Calculated properties

We ran DFT (LDA) on a 2D form of BAs in P63/mmc (2-layer slab) (remark: doubtful: the reference from which the result counts may be unsound) and found that its energy of cleavage is 0.2 J/m².
When the neutral point defect C_Si in 3C-SiC (supercell size: 54 atoms) is calculated with DFT (r2SCAN), the average displacement of first-nearest-neighbor atoms away from the defect site is -0.183 Å and the displacement d_max of the most displaced host atom is 0.183 Å.
When ScIn3O6 in R3 is calculated with DFT-PBEsol, the cell volume per atom is 12 Å^3/atom.
We ran DFT-PBEsol on a neutral Cs vacancy in Cs2MnF6 in Fm-3m (36-atom cell) and found that its average displacement of first-nearest-neighbor atoms away from the defect site is 0.086 Å and its displacement d_max of the most displaced host atom is 0.097 Å.
We ran DFT-PBEsol on Mg2Zn2CdO5 in Cm and found that its mixing energy relative to Mg2Zn3O5 and Mg2Cd3O5 in the Cm structure is 5.685 meV atom⁻¹.
When Zn substituting for Cu in KCuZrS3 in Cmcm (1 in 6) is calculated with DFT-PBE (remark: doubtful), the b-axis length is 14.38 Å.
When Mn2BiSbSe4I2 in Cm is calculated with DFT-PBE (remark: doubtful: it includes the strain energy of another functional's geometry), the E_f is -0.4 eV per atom.
We ran DFT-PBEsol on the point defect In_Al (next to 9 Al and 5 Ru) in Ru2Al3 in I4/mmm (substituted fraction x = 1/27) and found that its mean density of states in a window of roughly ±0.4 eV centred on EF is 0.336 states/eV per atom.
When the (010) surface plane of Ag2Se in Cmcm (3.9 Å slab) is calculated with DFT-PBEsol, the electron affinity (EA) is 3.8 eV.
When the (11-20) surface of In3Al2As5 in R3m (4.2 Å film) is calculated with DFT (r2SCAN), the average nearest-neighbor distance ⟨dNN⟩ is 2.491 Å, the film thickness t from the outermost nuclear positions is 2.831 Å and the shortest interatomic distance d_min is 2.384 Å.
When Mg3ZnSe4 in P-43m is calculated with PET-MAD-S 1.6 (machine-learned potential), the transverse wave speed cT in a polycrystalline solid is 2.321 km/s and the θD^el is 263.5 K.
When MgZnSSe in R3m is calculated with MACE-MPA-0 (machine-learned potential), the E_f is -1.0 eV per atom.
When a slab model of the (100) surface of AlSb (~14 Å thick, outermost Sb replaced by Bi) is calculated with DFT-PBE, the average nearest-neighbor distance ⟨dNN⟩ is 2.864 Å, the vertical distance between the top and bottom atoms is 11.96 Å and the distance from a substituted site to the nearest host atom in the film is 2.887 Å.
When InGa2Al3As3P3 in P1 is calculated with HSEsol, the calculated E_gap is 1.9 eV.
When the point defect Sb_Si (site 1 of 2) in ordered Ge0.25Si0.75O2 in Cmmm (substituted fraction x = 1/6) is calculated with DFT-PBE (remark: doubtful), the net spin magnetisation per cell is 0.239 μ_B and the largest single-site spin moment (m_max) is 0.040 μ_B.
When the point defect Au_Fe in hercynite (FeAl2O4) (substituted fraction x = 1/4) is calculated with DFT-PBEsol, the a-axis lattice constant is 8.200 Å, the mean dopant-site bond length (CN = 4) is 2.146 Å and the ΔV_atom/V_atom is 2.858 %.
We ran DFT-PBEsol on a sheet of In3Ga3Se4S2 (remark: doubtful) and found that its ionization energy is 6.0 eV.
We ran PW91 on the neutral point defect Vac_Cl (6-fold site) in Suzuki-type Li6MgCl8 in Fm-3m (30-atom supercell, referenced to the pure elements) and found that its defect formation energy is 5.2 eV.
We ran RPBE on cubic diamond (C) and found that its cell volume per atom is 6 Å^3/atom. Experimentally, it has a volume of 5.67 Å³/atom (303 K, diffraction).
When chalcopyrite MgSiN2 in I-42d is calculated with DFT-PBEsol, the calculated E_gap is 3.3 eV. Experimentally, MgSiN2 (wurtzite-type superstructure, orthorhombic, Pna21) has a band gap of 5.6 eV (powder, X-ray absorption and emission spectroscopy).
When the (010) surface of TaNbP4 in Cm (6.5 Å film) is calculated with PW91 (remark: doubtful: it includes the strain energy of another functional's geometry), the surface energy per unit area is 1.9 J/m².
When the (010) surface plane of TiMoPt2Ni2 in Cm (8.2 Å slab) is calculated with DFT (LDA) (remark: doubtful: it includes the strain energy of another functional's geometry), the surface energy per unit area is 3.0 J/m².
When the (001) surface plane of ε-Ti2N (6.1 Å slab) is calculated with DFT-PBEsol, the WF is 2.6 eV.
When a sheet of BiInSe3 in P21/m (1 layer) is calculated with PBE+D3, the energy of cleavage is 0.4 J/m².